Simulation summary

rigid-ion Morse (force field) gives orthorhombic perovskite barium metatitanate ((100) in-plane biaxial strain of +1.2%) (remark: doubtful) a lowest optical phonon at the zone centre (negative if imaginary) of 188.6 cm⁻¹.

rev-vdW-DF2 predicts that CuSn3O4 in P4mm, no. 99 ((001) in-plane biaxial strain of +1%) has a lattice constant a of 3.883 Å, a lattice constant c of 8.956 Å, a density of 5.948 g/cm³, a mean distance to the nearest neighbour of 2.147 Å, a shortest distance from O to its first shell of neighbours of 1.970 Å and a longest distance from O to its first shell of neighbours of 2.269 Å.

DFT-r2SCAN gives NiCu in I41/amd, no. 141 ((001) in-plane biaxial strain of +2.25%) a density of states at the Fermi level of 0.992 states/eV per atom and a mean Fermi velocity of 1.943 10⁵ m/s.

PET-OMAD-S+D3(BJ) (machine-learned potential) predicts that NaLiSe in F-43m has a volume of 21 Å³/atom.

rev-vdW-DF2 predicts that RuO4 in C2/c (at 4 GPa) (remark: doubtful) has a hole mass (harmonic mean over directions) of 1.775 m_e.

PET-OMAD-S (machine-learned potential) gives GaAl2N3 in Cm, no. 8 ((010) in-plane biaxial strain of -0.75%) a volume of 11 Å³/atom.

DFT-PBEsol gives MgTaNbO6 in P-421m, no. 113 (remark: without LO-TO splitting) a highest zone-center phonon of 867 cm-1.

DFT-r2SCAN predicts that a 2D sheet of SnPtS4 (+3% uniaxial strain along the shortest lattice vector) has a transverse strain in the plane of -0.612 %.

DFT-r2SCAN predicts that Mg3NiP2O9 in C2/m has a magnetic moment of 0.1 μB/atom.

Stillinger-Weber (force field) predicts that CdZnSe2 in P3m1 (+1% uniaxial strain along [0001]) has a volume of 25 Å³/atom.

DFT-r2SCAN predicts that Os2InZn4Ga in R-3m, no. 166 has a calculated band gap of 0.0 eV.

DFT-PBEsol predicts that B2 MgAu in Pm-3m (at 12 GPa) has a density of states within about 0.2 eV of the Fermi level of 0.248 states/eV per atom, a mean Fermi velocity of 13.24 10⁵ m/s and a melting point of 2076 K. As measured, MgAu (Pm-3m) at ambient pressure has a melting point of 1423 K.

DFT (LDA) predicts that rhombohedral cadmium metatitanate ((0001) in-plane biaxial strain of +2%) has a volume of 12 Å³/atom. When unstrained CdTiO3 (R-3) is measured, the volume is 11.85 Å³/atom (diffraction).

DFT-PBE predicts that D022 titanium trialuminide has a lattice constant a of 3.845 Å, a lattice constant c of 8.613 Å, a density of 3.360 g/cm³ and a mean distance to the nearest neighbour of 2.719 Å. Experimentally, it has a = 3.848 Å (tetragonal) and a density of 3.4 g/cm³.

DFT-PBEsol predicts that RbCsPtI6 in F-43m (remark: doubtful) has a hole mass (harmonic mean over directions) of 0.747 m_e.

GW (G0W0@LDA) predicts that antifluorite dipotassium telluride (external pressure of 4 GPa) has a calculated band gap of 4.0 eV.

PET-MAD-S 1.6 (machine-learned potential) predicts that GaAl6NAs6 in Cm, no. 8 has a lowest optical phonon at the zone centre (negative if imaginary) of 63.10 cm⁻¹.

revPBE gives Ga2BAl3N6 in P31m, no. 157 ((0001) in-plane biaxial strain of +2%) an electron effective mass of 0.28 m_e.

DFT-r2SCAN gives Cu3Au-type HfRh3 (-3.6% (001) biaxial strain, out-of-plane dimension fixed) a mean distance to the nearest neighbour of 2.669 Å, a shortest distance from Hf to its first shell of neighbours of 2.669 Å and a longest distance from Hf to its first shell of neighbours of 2.719 Å.

DFT-PBEsol gives AuCdPb8 in C222, no. 21 (remark: doubtful) a density of states within about 0.2 eV of the Fermi level of 0.407 states/eV per atom.

DFT-PBEsol predicts that GeSi4C4Sn in Imm2, no. 44 has a lattice constant a of 3.271 Å, a lattice constant b of 3.273 Å, a lattice constant c of 24.34 Å, a density of 4.482 g/cm³ and a mean distance to the nearest neighbour of 1.980 Å.

DFT-PBE predicts that YScB2O6 in R-3, no. 148 ((0001) in-plane biaxial strain of +2%) has a volume of 11 Å³/atom.

DFT-PBE gives Pt2O in P-3m1, no. 164 a mean Fermi velocity of 2.968 10⁵ m/s, a Drude plasma energy (along c) of 1.386 eV, a resistivity times mean free path, ρλ (mean over directions) of 51.77 10⁻¹⁶ Ω m², a resistivity times mean free path, ρλ (in the basal plane) of 43.02 10⁻¹⁶ Ω m² and a resistivity times mean free path, ρλ (along c) of 87.19 10⁻¹⁶ Ω m².

rigid-ion Morse (force field) predicts that α-lithium aluminium oxide ((0001) in-plane biaxial strain of +2%) (remark: without LO-TO splitting) has a highest zone-center phonon of 826 cm-1.